First-principles data

According to DFT (PBEsol), Y₃Pd₁₂Ag intermetallic (space group P4/mmm, No. 123) has a density of electronic states g(E) within roughly 0.4 eV on either side of the Fermi level of 0.711 states/eV per atom. According to rev-vdW-DF2, a Ge₆SiC(112̄0) slab (space group R3m, No. 160) (9.5 Å thick) has a theoretical electronic band gap of 0.0 eV. According to r²SCAN+rVV10, titanium niobium sulfide (Ti₃NbS₈) (space group P3̄m1, No. 164) (remark: doubtful: it includes the strain energy of another functional's geometry) has a formation energy from the elements of -1.5 eV per atom. According to DFT (PBEsol), a Eu₂PBr(112̄0) slab (space group R3̄m, No. 166) (8.4 Å thick) has a spin polarisation near the Fermi level of 99.45 % and a largest single-site spin moment (m_max) of 6.846 μB. At the MACE-MPA-0 (machine-learned potential) level, a neutral Cd-on-Ga antisite in CdGa₂SiO₆ (space group P3̄m1, No. 164) (40-atom cell, μ_i = μ_i(pure element)) shows an E_f of 3.6 eV. According to hybrid DFT (HSE06), a substitutional Cd impurity at the In site (site 1 of 2) in thorium indium lead telluride (ThIn₂PbTe₄) (space group P2/m, No. 10) (on 1 of 8 sublattice sites) has a theoretical HOMO-LUMO energy gap ΔE_HL of 0.000 eV. At the r²SCAN+rVV10 level, a La₄N₂O₃(010) slab (space group C2/m, No. 12) (5.5 Å thick) shows an E_vac − E_VBM of 2.9 eV. According to optB88-vdW, the (110) surface of Sc3RhGa2 (space group P4/mmm) (4.6 Å film) has a density of electronic states g(E) within roughly 0.2 eV on either side of the Fermi level of 1.152 states/eV per atom. At the DFT (PBEsol) level, a (11-20) film of Ta4SnC2P (about 8 Å thick (on the ordered crystal's own axes), with Si for the outermost Sn) shows an avg. NN distance r_NN of 2.259 Å, an out-of-plane distance between the outermost atoms of 6.850 Å and a distance from a substituted site to the nearest host atom in the film of 2.775 Å. At the DFT (PBEsol) level, a substitutional Ge impurity at the P site (site 1 of 2) in sodium yttrium diphosphate (NaYP₂O₇) (space group P2₁, No. 4) (on 1 of 8 sublattice sites) shows a total spin moment per cell of 0.998 μB and a largest single-site spin moment (m_max) of 0.237 μB. At the hybrid DFT (HSE06) level, a (001)-oriented surface of manganese phosphide (Mn₃P) (space group Cmcm, No. 63) (8.6 Å thick) (remark: not the ground state) shows a density of electronic states g(E) within roughly 0.2 eV on either side of the Fermi level of 0.389 states/eV per atom, a spin polarisation near the Fermi level of -2.13 % and a largest single-site spin moment (m_max) of 4.226 μB. According to MS0, a (100) film of TaAsO₅ (thickness ≈ 10 Å, indices referred to the ordered cell, S substituted for the outermost O) has an electron affinity (EA) of 4.9 eV. At the DFT (r2SCAN) level, a Ge₂Si₅C(010) slab (space group Cm, No. 8) (3.7 Å thick) shows a surface energy of 1.0 J/m2. According to HSEsol, a (0001)-oriented surface of Mg₄Pt₂Ag intermetallic (space group R3̄m, No. 166) (14.2 Å thick) has a vacuum work function of 3.2 eV. At the DSH level, hexagonal GaTe (space group P63/mmc) shows a theoretical maximum gap around the Fermi energy of 1.172 eV and a theoretical HOMO-LUMO energy gap ΔE_HL of 1.172 eV. Measurements on GaTe (P63/mmc) find a smallest direct gap of 1.45 eV (film, optical transmission). According to DFT (PBEsol), a (110)-oriented surface of Y₂AuAg₃ intermetallic (space group P4mm, No. 99) (5.2 Å thick) has a surface energy of 1.1 J/m2. According to DFT (PBEsol), a neutral Sr vacancy in Sr3Ta4O12 (space group Im-3) (38-atom cell) has a density of electronic states g(E) within roughly 0.4 eV on either side of the Fermi level of 0.142 states/eV per atom. According to DFT (LDA), a substitutional Se impurity at the Cl site (2-fold site) in TaOCl₂Br (space group C2/m, No. 12) (on 1 of 12 sublattice sites) has a substitutional energy of 2.9 eV. According to DFT (LDA), a neutral Ru-on-Pt antisite (next to 8 Al and 2 Cu) in RuPt2CuAl8 (space group P422) (24-atom cell, from the pure elements) has an E_f of 0.9 eV. At the hybrid DFT (HSE06) level, a neutral I interstitial in LiAg3I4 (space group I-42m) (32-atom cell, from the pure elements) (remark: doubtful: it includes the strain energy of another functional's geometry) shows an E_f of 1.8 eV. At the DFT (PBEsol) level, a (110)-oriented surface of NiCuZnAl intermetallic (space group F4̄3m, No. 216) (6.1 Å thick) shows a theoretical electronic band gap of 0.0 eV. At the SG4 level, a neutral Sc vacancy defect (14-fold site) in Sc₃RuAg₂ intermetallic (space group P4/mmm, No. 123) (supercell size: 24 atoms) shows a density of electronic states g(E) within roughly 0.4 eV on either side of the Fermi level of 0.636 states/eV per atom. At the HISS level, a (101)-oriented surface of La₃Zn₂ intermetallic (space group I4/mmm, No. 139) (3.7 Å thick) shows a density of electronic states g(E) within roughly 0.2 eV on either side of the Fermi level of 1.202 states/eV per atom. At the TASK level, a neutral Cd vacancy defect in magnesium cadmium zinc oxide (MgCdZn₂O₄) (space group I4̄2m, No. 121) (supercell size: 32 atoms) shows a total spin moment per cell of 2 μB and a largest single-site spin moment (m_max) of 0.435 μB. According to DD-r²SCANH, Nb substituting for Ga in Ga2Te5 (space group I4/m) (25% Nb) (remark: doubtful: the moment doesn't fit the electron count, so bands are partly filled on this k-mesh) has a theoretical HOMO-LUMO energy gap ΔE_HL of 0.000 eV, a total spin moment per cell of 1 μB and a largest single-site spin moment (m_max) of 0.757 μB. At the DFT (PBEsol) level, a (10-10) film of YRhZn intermetallic (~12 Å thick, indexed on the ordered crystal's axes) shows a density of electronic states g(E) within roughly 0.2 eV on either side of the Fermi level of 0.410 states/eV per atom. According to r²SCAN+SOC, a substitutional Ag impurity at the Zn site in LaPt₂Zn₂ intermetallic (space group P2/m, No. 10) (on 1 of 12 sublattice sites) has a density of electronic states g(E) within roughly 0.4 eV on either side of the Fermi level of 0.451 states/eV per atom. At the DFT (PBEsol) level, Zn₆GeO₈ (space group Fm3̄m, No. 225) (remark: doubtful) shows an average high-frequency dielectric constant of 4.717 and a long-wavelength refractive index n_∞ averaged over polarisation directions of 2.172. At the DFT (r2SCAN) level, a neutral Y vacancy (site 1 of 2) in CaLaY2Ru (space group P4/mmm) (30-atom cell) shows a density of electronic states g(E) within roughly 0.4 eV on either side of the Fermi level of 0.942 states/eV per atom. At the DFT (r2SCAN) level, the (001) surface of K2TlCl3 (space group Immm) (20.0 Å film) shows a surface energy of 0.3 J/m2. At the hybrid DFT (HSE06) level, Cd₅SSe₂Te₂ (space group Cm, No. 8) shows a volume per atom of 31 Å³/atom. According to r²SCAN+D3(BJ), a sheet of titanium molybdenum selenide (TiMoSe₄) (space group C2/m, No. 12) (1L) has an avg. NN distance r_NN of 2.532 Å, an out-of-plane distance between the outermost atoms of 3.301 Å, a unit-cell edge length a of 3.363 Å and a unit-cell parameter b of 5.909 Å.